1. Al2PAs in P3m1, trigonal: r2SCAN volume 21.7 Å³ per atom
2. Si2GeO6 in C222, orthorhombic, +2.4% uniaxial deformation along [100]: PBE+D3 volume 14.9 Å³ per atom
3. dilithium iron tetrachloride in Cmmm, orthorhombic: PBEsol volume 18.4 Å³ per atom
4. lithium indium ditelluride in R3m, rhombohedral: AM05 volume 32.8 Å³ per atom
5. Lu4RuAuAg2 in R-3m: vdW-DF-cx volume 20.4 Å³ per atom
6. In3AlAs4 in Cm, +1% uniaxial strain along [100]: PBE volume 28.0 Å³ per atom
7. InAl3C3 in P-6m2, -1.5% uniaxial strain along [1-100]: PBE volume 13.7 Å³ per atom
8. ScInN2 in R-3m, rhombohedral: PBEsol volume 12.0 Å³ per atom
9. MgZnTe2 in R3m, rhombohedral: BLYP volume 34.4 Å³ per atom
10. In2AlAs3 in I-4m2: PW91 volume 27.2 Å³ per atom
11. copper: PBEsol volume 11.5 Å³ per atom [experimental value: volume 11.58 Å³/atom (diffraction)]
12. ZrHf3Si4 in Pm: PET-OMat-S (machine-learned potential) volume 17.3 Å³ per atom
13. rhombohedral nickel subsulphide, -2.4% uniaxial deformation along [11-20]: PBEsol volume 12.8 Å³ per atom [experimental value: unstrained Ni3S2 (R32): volume 13.50 Å³/atom (diffraction)]
14. Ta2Nb3N5 in C2/m: r2SCAN volume 10.8 Å³ per atom
15. AlCu in P-6m2, hexagonal, +2% uniaxial deformation along [1-100]: r2SCAN volume 13.4 Å³ per atom [experimental value: unstrained AlCu (C2/m): volume 14.03 Å³/atom (diffraction)]
16. Mg2GeSiN4 in Pc, monoclinic: PET-OMat-S (machine-learned potential) volume 11.5 Å³ per atom
17. thortveitite-type indium pyrosilicate, biaxial ε∥ = -1%, (001) plane: PBE volume 12.4 Å³ per atom [experimental value: unstrained In2Si2O7 (C2/m): volume 11.89 Å³/atom (300 K, diffraction)]
18. In3Ga2AlP6 in P3m1, trigonal: PBEsol volume 22.8 Å³ per atom
19. TiW2 in Fmmm: PBE volume 16.2 Å³ per atom
20. SiSSe in P3m1: PBE+D3(BJ) volume 19.3 Å³ per atom
21. Tl3AsSe2S in Cm, monoclinic, +0.8% uniaxial deformation along [001]: PET-OMAD-S (machine-learned potential) volume 27.1 Å³ per atom
22. Ga2AlAs3 in Imm2, orthorhombic: GFN1-xTB (tight binding) volume 23.2 Å³ per atom
23. AlBN2 in P-6m2, hexagonal: rev-vdW-DF2 volume 12.4 Å³ per atom
24. CaVAsO6 in Cm, monoclinic, biaxial ε∥ = +1%, (001) plane: r2SCAN volume 14.5 Å³ per atom